DFT results

compound; space group; method; result; experimental value
Sc2HfRh3; P4/mmm; r²SCAN; "intensity reflection coefficient at 450 nm 31 %; intensity reflection coefficient at 550 nm 37 %; intensity reflection coefficient at 633 nm 51 %; intensity reflection coefficient at 650 nm 53 %"; -
CdI2-type platinum dioxide; -; r²SCAN+rVV10; "pressure coefficient of the band gap dE_g/dP -5.3 meV/GPa; calculated band-gap deformation potential dE_g/d ln V 0.30 eV; calculated V(∂E_g^dir/∂V) -0.53 eV; K 56.3 GPa"; PtO2 (Pa-3): bulk modulus 314 GPa
Mg13Ga3; Amm2; r²SCAN; "mean Bader charge on magnesium atoms 0.70 e; mean Bader charge on gallium atoms -3.02 e"; -
Na2Cu2NpTe4; P-1; r²SCAN+rVV10; largest local spin moment inside an integration sphere 3.37 μB; -
Ti5MnGa2; I4/mmm; r²SCAN; "ω_p 2.91 eV; rms electron group velocity at E_F 3.30 ×10⁵ m/s; interconnect figure of merit ρλ 19.6 ×10⁻¹⁶ Ω m²; minimum unscreened plasma frequency 2.32 eV; ω_p,max 3.17 eV; resistivity scaling figure of merit ρλ for the best axis 16.8 ×10⁻¹⁶ Ω m²"; -
Mn2AsP; Pmma; r²SCAN; "imaginary part of the interband dielectric function at 3 eV 11; imaginary part of the interband dielectric function at 5 eV 9.2"; -
RbCeSnSe3; P21/m; r²SCAN+rVV10; "energy offset ΔE to the next same-spin valence band 0.00 eV; absolute VBM↑–VBM↓ separation 0.82 eV"; -
Ti3Rh2Ga3; P-62m; r²SCAN; "imaginary part of the interband dielectric function at 3 eV 18; imaginary part of the interband dielectric function at 5 eV 12"; -
CuC10N2H6Br6; P-1; r²SCAN+rVV10 shifted to the HSE06 gap; "n(0) 1.89; optical dielectric constant 3.58; index of refraction n for 589 nm light 1.96; optical birefringence (λ → ∞) 0.329; optical anisotropy Δn (589 nm) 0.337; constringence 17"; -
K2RuO3; P63/m; r²SCAN; "O quadrupolar coupling constant C_Q (absolute value) 2.44 MHz; highest pure quadrupole resonance frequency of oxygen 0.724 MHz"; -
La2YAg2; P4/mbm; r²SCAN; formation enthalpy -0.20 eV atom⁻¹; -
BaZrTeO6; P-31c; r²SCAN; "valence-band hole effective mass within the ab plane 3.4 m0; hole effective mass along the c axis 3.5 m0"; -